First-principles data

We ran HSE on CaCuP (P63/mmc) (remark: doubtful) and found that its computed band gap is 0.60 eV. When CaCuP (hexagonal, planar Cu-P sheets, P63/mmc) is measured, the band gap is 0.9 eV (film, optical transmission and reflection).
We ran LDA on Pt2AgGa (I4/mmm) (remark: doubtful: it includes the strain energy of another functional's geometry) and found that its formation energy is -0.33 eV/atom.
When rhombohedral ordered AlAs₀.₂₅Sb₀.₇₅ (R3m) is calculated with LDA (remark: without LO-TO splitting), the highest zone-center phonon is 362 cm-1.
When monoclinic Sc₂BN₃ (C2/m) is calculated with HSE, the density of states within about 0.4 eV of the Fermi level is 0.092 states/eV per atom.
When tetragonal Ta₂WV (P4/mmm) is calculated with PBEsol+SOC (remark: doubtful: it includes the strain energy of another functional's geometry), the formation energy is -0.03 eV/atom.
When monoclinic Lu₄S₄TeSe (C2/m) is calculated with MACE-MPA-0+D3(BJ) (machine-learned potential), the elastic Debye temperature is 240.3 K.
When monoclinic Rb₂PdAsP (P2₁/m) (+2.4% biaxial strain in the (001) plane) is calculated with r²SCAN, the energy relative to the unstrained cell is 2.696 meV/atom and the mean in-plane stress, positive in tension is 0.568 GPa.
We ran optB86b-vdW on TaIrNi (Imm2) and found that its density of states within about 0.2 eV of the Fermi level is 0.568 states/eV per atom and its mean Fermi velocity is 3.327 10⁵ m/s.
When tetragonal Nb₅Mo (P4/mmm) is calculated with AM05, the density of states within about 0.2 eV of the Fermi level is 1.137 states/eV per atom.
We ran GGA-PBEsol on rhombohedral MgAl₂HfO₆ (R3) (remark: without LO-TO splitting) and found that its highest zone-center phonon is 699 cm-1.
When SbSeCl (C2/m) is calculated with HSE06+D3, the shortest distance from Se to its first shell of neighbours is 2.600 Å and the longest distance from Se to its first shell of neighbours is 2.765 Å.
We ran HSE on VMnAl2 (F-43m) (-3% uniaxial strain along [110]) (remark: doubtful: the k-points may have missed a band edge, or a crossing of bands) and found that its computed band gap is 0.15 eV.
When YZn3Ga4 (P4/mmm) is calculated with r²SCAN, the density is 6.548 g/cm³, the mean distance to the nearest neighbour is 2.571 Å, the lattice constant a is 4.303 Å, the lattice constant c is 7.723 Å and the mean distance from the Zn site to its first shell of neighbours is 2.516 Å.
We ran MACE-MPA-0 (machine-learned potential) on tetragonal NaLiSeO₄ (I4̄) and found that its lowest optical phonon at the zone centre (negative if imaginary) is 114.6 cm⁻¹.
We ran M05 on rhombohedral Cd₅SSe₂Te₂ (R3m) (on the lattice of Hg5SSe2Te2) and found that its computed smallest direct gap is 1.974 eV.
When trigonal WVS₃Te (P3m1) is calculated with HSE06+D3(BJ), the bulk modulus is 68 GPa.